Simulation summary

- MnWSb2 (space group P-3m1): DFT (PBEsol) net spin moment 0.90 μB/atom
- GeTeO4 (space group Cmmm): MACE-MPA-0 (machine-learned potential) atomic volume 12.3 Å^3/atom
- Sc2TiAlO6 (space group P4/mmm): DFT (PBE) E_f -2.78 eV per atom
- LiCaGaAs2 (space group P3m1), -3.6% biaxial strain in the (0001) plane: DFT (PBEsol) total energy per atom referenced to zero strain 21.96 meV per atom, average in-plane stress (σxx + σyy)/2 (tensile > 0) -4.862 GPa
- α-Ti (space group P63/mmc): DFT (PBEsol) atomic volume 16.7 Å^3/atom [measured: volume 17.64 Å³/atom (diffraction)]
- Tb2CoS4 (space group Fd-3m): DFT (PBE) unit cell dimension a 10.96 Å
- Y2HfGeO7 (space group Cm), pressurized to 2.5 GPa: DFT (PBE) (remark: doubtful) hole effective mass (harmonic mean over directions) 3.922 m0
- CuInCr2Se6 (space group R3): hybrid DFT (HSE06) net spin moment 0.45 μB/atom
- Hf4TaC5 (space group R-3m): SCAN density of electronic states g(E) within roughly 0.2 eV on either side of the Fermi level 0.189 states/eV per atom
- Ba2CoGaO5 (space group Ima2): PBE+U atomic volume 15.3 Å^3/atom
- AuInSeTe (space group R3m), +2.4% uniaxial strain along [0001], other dimensions held: DFT (PBE) density of electronic states g(E) within roughly 0.2 eV on either side of the Fermi level 0.209 states/eV per atom, mean Fermi speed 4.280 10⁵ m/s
- CrVO3 (space group R3): DFT (PBE) net spin moment 0.46 μB/atom